Within r2SCAN+U, Ca2CrWO6 in P21/c is found to have a compression modulus of 184 GPa.
Cu₂S₃Si in Cc was studied in B3LYP, where its calculated VBM–CBM gap equals 2.61 eV. Measurements on it find a band gap of 2.56 eV (powder).
Al₃Co₁₄Pr₂ in R3̄m was studied in r²SCAN (remark: 4f levels left out), where its calculated VBM–CBM gap equals 0.00 eV.
Ba₄O₉Ta₂ in P321 was studied in HSE06, where its heat of formation equals -3.08 eV/atom.
Within HSE06, AlMgO₄Sc in C2/m is found to have a calculated VBM–CBM gap of 6.09 eV.
Within the Hubbard-I limit (on PBEsol, with multiplets scaled to measurement), SmOF in R-3m is found to have a valence of the f ion in the Hubbard-I limit of 3 and a VB → f electron transfer energy in the Hubbard-I limit of 5.0 eV.
BaP₂Sn₂ in R3̄m was studied in r2SCAN+rVV10, where its ρ_calc equals 5.30 g/cm³, its signed distance to the hull of all other phases (positive above) equals 6 meV per atom, its cohesion energy equals 3.86 eV/atom and its density of states at the Fermi level equals 0.01 per eV per atom.
Within r²SCAN, the (010) surface of Co7Ge8NbTe8 in P1 (no spin) (remark: may be polar) is found to have an E_surf of 0.73 J/m².
Within r2SCAN+rVV10, GaNi₂Y in P6₃/mmc is found to have a ρ_calc of 7.12 g/cm³, a signed distance to the hull of all other phases (positive above) of 17 meV per atom, a cohesion energy of 4.85 eV/atom and a density of states at the Fermi level of 0.53 per eV per atom.
AlGa₂Ge₅Ti₄ in I4̄m2 was studied in PBEsol, where its compression modulus equals 120 GPa.
Ag₂BeSnTe₄ in I4̄ was studied in QSGW with the vertex, where its Eg (QSGW with vertex corrections) equals 1.36 eV and its smallest direct gap in vertex-corrected quasiparticle self-consistent GW equals 1.43 eV.
Au₆Cu₇ in R3̄m was studied in r²SCAN, where its modulus of rigidity equals 25 GPa and its modulus of elasticity equals 71 GPa.
Within RPBE, the GePtY(101) surface in Pnma is found to have a RPBE adsorption energy of O of -1.097 eV.
Br₁₂Mg₇Te in R3̄ was studied in r2SCAN+rVV10, where its compression modulus equals 27 GPa.
the CaLu₂O₄(001) surface in Pnma was studied in r²SCAN, where its E_surf equals 1.09 J/m².
Within r²SCAN, NO₂Zr₈ in P3̄m1 is found to have a mean atomic volume of 18.6 Å3/atom.
GeMoO2 in P-1 was studied in r²SCAN, where its mean atomic volume equals 12.7 Å3/atom.
Sc₅Si₃ in P6₃/mcm was studied in r2SCAN+rVV10, where its heat of formation equals -0.82 eV/atom. In the lab, it shows a formation enthalpy of -719.1 kJ/mol (solute-solvent drop calorimetry at 1473 K).
olivine-type AsLiNiO₄ was studied in r²SCAN, where its compression modulus equals 103 GPa.
GeSi₂V₅ in Fmmm was studied in r²SCAN (remark: the magnetic order is undecided), where its maximum local moment m_max equals 0.37 μB, its magnetic polarization J equals 0.00 T, its magnitude of the spin polarisation of the Fermi-level density of states equals 0.00 % and its magnetic energy difference ΔE = E_other − EFM (lowest-energy other order) equals -1 meV per magnetic atom.
Al₅Mg₃Sr₄ in P6₃/mmc was studied in r2SCAN+rVV10, where its compression modulus equals 39 GPa.
C₂LaLiO₆ in C2/c was studied in r²SCAN, where its calculated VBM–CBM gap equals 5.04 eV.
Within RPBE, the chalcopyrite As₂BeSn(110) surface is found to have a RPBE adsorption energy of H of -0.19 eV.
Within r²SCAN, Fe₂Si₂Zr in I4/mmm (no spin) is found to have a ρ_calc of 6.34 g/cm³, a cohesion energy of 5.35 eV/atom and a density of states at the Fermi level of 0.516 per eV per atom.
Within r²SCAN, Fe6AlSi in P4/mmm is found to have a magnetic moment of 1.80 μB/atom. Measurements on Fe3Al0.5Si0.5 (alloy) find a saturation moment per atom of 1.38 μB (10 K, spontaneous magnetisation, vibrating sample magnetometer).
Within r2SCAN+rVV10, barium metaniobate (BaNb₂O₆) in Pmma is found to have a mean atomic volume of 14.0 Å3/atom. In experiments on BaNb2O6 (P21/c), the volume is 13.86 Å³/atom (diffraction).
The (010) surface of Ag2SiTe3 in Imm2 was studied in r2SCAN+rVV10, where its E_surf equals 0.31 J/m².
Within r²SCAN, Fe₃MnTi₂ in P6₃/mmc is found to have a compression modulus of 122 GPa.
SiTc₂ in I4/mmm was studied in r²SCAN, where its mean formation energy of a set of vacancies equals 1.78 eV.
Within r²SCAN, NbIr3 in Pm-3m is found to have a compression modulus of 339 GPa.
Within r²SCAN, the RhSi₂Sr(111) surface in Cmcm is found to have a workfunction of 3.70 eV.
BCu₂InSe₄ in I4̄2m was studied in HSE06, where its calculated VBM–CBM gap equals 0.82 eV.